DFT results

crystal & space group & case & lab value & theory & result \\
\hline
Ba$_{2}$O$_{3}$Zn & #15 & - & volume = 17.36 Å³/atom (diffraction) & HSE06 & volume 17 Å³ per atom \\
Hf$_{4}$In$_{5}$Mn$_{2}$ & #55 & - & - & r2SCAN & maximum atomic magnetic moment μ$_{max}$ 2.94 μ_B; magnetisation μ$_{0M}$ 0.19 T; spin polarization ratio at the Fermi energy (absolute value) 21 %; E(lowest non-FM order) − E(FM) 12 meV per magnetic atom \\
In$_{4}$O$_{9}$Sc$_{2}$ & #165 & - & - & r2SCAN & (∂E$_{g}$/∂T)_V at T ≈ 300 K (fixed cell, r²SCAN phonons) -0.506 meV/K \\
AgInS$_{4}$Zn$_{2}$ & #82 & - & Ag0.5In0.5ZnS2 (alloy): optical gap = 1.95 eV (solid solution of ZnS and AgInS2) & HSE06 & calculated band gap 2.1 eV \\
Bi$_{15}$GaGd$_{16}$O$_{48}$ & #146 & - & - & r2SCAN & ΔE$_{f}$ -2.5 eV atom⁻¹ \\
CdF$_{6}$Sn & #148 & - & - & r2SCAN+rVV10 & bulk elastic modulus 30 GPa \\
GaIrLa$_{2}$ & #38 & - & - & r2SCAN+rVV10 & density 8.83 g/cc; signed distance to the hull of all other phases (positive above) 67 meV per atom; E$_{coh}$ 5.46 eV atom⁻¹; total DOS at the Fermi energy 0.69 per eV per atom \\
CaGeN (110) & #129 & - & - & r2SCAN & surface energy σ 0.5 J/m^2 \\
AgSe$_{3}$Sn$_{2}$ & #71 & - & - & r2SCAN+rVV10 & ΔE$_{f}$ -0.4 eV atom⁻¹ \\
Cu2CdGeS4 & Pc & - & - & r2SCAN & net spin moment 0.0 Bohr magnetons per atom \\
Fe5Ga & Cmmm & interstitial Fe & - & r2SCAN & E$_{bind}$ (single Fe interstitial) -4.17 eV; relaxation volume of one Fe interstitial 20.6 Å3; difference in total cell magnetic moment (with minus without one interstitial Fe atom) 2.58 μ_B \\
Hf$_{4}$Ru$_{5}$Ta & #123 & - & - & r2SCAN & elongation ratio of the Wulff shape 1.02; flatness of the Wulff polyhedron 1; area-weighted mean surface energy from the Wulff construction 2.445 J/m^2; ΔE$_{f}$ (5 nm particle) -0.436 eV atom⁻¹; sphericity of the Wulff shape 0.94 \\
cubic BaZrO3 & Pm-3m & - & - & r2SCAN (on a learned potential's structures, which DFT didn't relax again where its forces were small, with any size correction from that potential's own relaxations) & lowest energy barrier for long-range migration of interstitial Cu 1.256 eV \\
IMnS & #59 & - & - & HSE06 & calculated band gap 0.0 eV \\
AuNb$_{6}$Re (110) & #200 & - & - & r2SCAN & surface energy σ 2.8 J/m^2 \\
As$_{7}$Bi$_{8}$S$_{24}$Zr & #1 & - & - & r2SCAN+rVV10 & density 5.26 g/cc; signed distance to the hull of all other phases (positive above) 80 meV per atom; E$_{coh}$ 3.40 eV atom⁻¹; total DOS at the Fermi energy 0.14 per eV per atom \\